{"formula": "rhombohedral Cu₇InAl₆O₁₄", "sg": "R-3", "xc": "DFT (r2SCAN)", "calculated band gap [eV]": 2.01}
{"formula": "tetragonal YbBe₂N₂", "sg": "I4/mcm", "xc": "hybrid DFT (HSE06)", "calculated band gap [eV]": 1.49}
{"formula": "monoclinic LiCa₇Mg₁₆F₄₈", "sg": "P2", "xc": "r²SCAN0", "calculated band gap [eV]": 4.69}
{"formula": "SiO2", "sg": "I-42d", "xc": "hybrid DFT (HSE06)", "calculated band gap [eV]": 7.42, "expt.": "SiO2 (hexagonal, P3121): band gap = 8.9 eV (direct)"}
{"formula": "1T-SnSe2", "sg": "P-3m1", "xc": "QSGW", "calculated band gap [eV]": 1.66, "expt.": "band gap = 1.2 eV (300 K, optical absorption)"}
{"formula": "monoclinic Fe₂O(NO₃)₄", "sg": "C2/c", "xc": "r²SCAN+U+rVV10", "calculated band gap [eV]": 2.07}
{"formula": "Li2WO4", "sg": "P-1", "xc": "DFT (r2SCAN)", "calculated band gap [eV]": 4.94, "expt.": "Li2WO4 (R-3): optical gap = 3.5 eV (indirect-transition Tauc fit, Kubelka-Munk Tauc plot)"}
{"formula": "tetragonal BiScTiO₆", "sg": "I4", "xc": "hybrid DFT (HSE06)", "calculated band gap [eV]": 3.21}